Simulation summary

hexagonal Pt$_2$Sn$_3$ [P6$_3$/mmc, #194]; GGA-PBE; density of states within about 0.2 eV of the Fermi level: 0.324 states/eV per atom
willemite-II silicon nitride, +1.2% uniaxial strain parallel to [111]; MACE-MPA-0 (machine-learned potential); energy relative to the unstrained cell: 2.154 meV/atom; uniaxial stress, positive in tension: 5.866 GPa
Al2Cu [P-3m1], +2% biaxial strain in the (0001) plane, other dimensions held; DFT-LDA; lowest optical phonon at the zone centre (negative if imaginary): 158.8 cm⁻¹
orthorhombic BaAl$_2$HfO$_6$ [Imm2, #44]; GGA-PBEsol; energy of formation: -3.05 eV per atom
IrAg2CuAl2 [P-4m2]; GGA-PBEsol; volume: 17.5 Å³ per atom
monoclinic Ge$_9$Si$_7$ [Pm, #6], (100) in-plane biaxial strain of -2.4%; GGA-PBEsol; lattice constant a: 6.896 Å; lattice constant b: 3.843 Å; lattice constant c: 12.59 Å; density: 4.231 g/cm³; mean distance to the nearest neighbour: 2.360 Å; shortest distance from Si to its first shell of neighbours: 2.313 Å
cubic Mo$_6$Mn$_6$C [Fd-3m, #227]; GGA-PBE; volume: 12.7 Å³ per atom
tetragonal SrFeO$_2$ [P4/mmm, #123]; GGA-PBEsol; density of states within about 0.2 eV of the Fermi level: 0.460 states/eV per atom; mean Fermi velocity: 3.621 10⁵ m/s; spin polarisation near the Fermi level: -61.42 %; largest spin moment on one atom: 2.554 μB [experiment: ordered moment 3.6 μB (for Fe, 10 K, neutron powder diffraction)]
cubic titanium dioxide (TiO$_2$) [Fd-3m, #227], (001) in-plane biaxial strain of +0.75%; DFT-LDA; energy relative to the unstrained cell: 0.489 meV/atom; mean in-plane stress, positive in tension: 0.469 GPa
CdZn2S2Se [I-4m2], +1% uniaxial strain along [100]; GGA-PBEsol; energy relative to the unstrained cell: 0.418 meV/atom; uniaxial stress, positive in tension: 0.711 GPa
ReO3-type tungsten trioxide, ε = +2% along [001], all other strain components zero; GGA-PBE (remark: without LO-TO splitting); top optical phonon: 541 cm⁻¹
tetragonal TaNbCo$_6$ [P4/mmm, #123]; MACE-MPA-0 (machine-learned potential); elastic constant C44: 147.9 GPa
trigonal Ti$_4$Mo$_2$CN [P-3m1, #164]; GGA-PBE; energy of formation: -0.61 eV per atom
hexagonal MoSSe [P-6m2, #187], ordered P-6m2 structure with 5% unlike-atom pairs; PBE+D3(BJ); volume: 18.5 Å³ per atom
germanium-IV; GGA-PBE; volume: 22.3 Å³ per atom [experiment: Ge (Fd-3m): volume 22.64 Å³/atom (298 K, diffraction)]
Bi-IV [Cmce], +0.75% biaxial strain in the (100) plane; GGA-PBEsol (remark: doubtful); energy relative to the unstrained cell: 0.797 meV/atom
trigonal GaAl$_2$As$_3$ [P3m1, #156], -1.6% uniaxial strain parallel to [1-100]; MS2; volume: 22.8 Å³ per atom
MgGeBr6, sheet; r²SCAN; computed smallest direct gap: 2.040 eV
Pb2Sc2Te5 [Cm]; SevenNet-l3i5 (machine-learned potential); energy of formation: -0.79 eV per atom
rhombohedral Hf$_5$C$_2$N$_3$ [R-3m, #166], (0001) in-plane biaxial strain of -4.5%; GGA-PBE; strain normal to the (0001) plane: 3.085 %
orthorhombic NaYV$_2$O$_6$ [Pmn2$_1$, #31]; r²SCAN; largest spin moment on one atom: 0.940 μB
rhombohedral Ta$_2$WCo$_9$ [R3m, #160], -0.75% uniaxial strain parallel to [0001]; WC; density of states within about 0.4 eV of the Fermi level: 0.943 states/eV per atom
orthorhombic ScInS$_2$Te [Imm2, #44]; PET-OMat-S (machine-learned potential); lowest optical phonon at the zone centre (negative if imaginary): 17.63 cm⁻¹
cubic titanium orthosilicate (TiSiO$_4$) [F-43m, #216]; SevenNet-l3i5 (machine-learned potential); lowest optical phonon at the zone centre (negative if imaginary): 30.29 cm⁻¹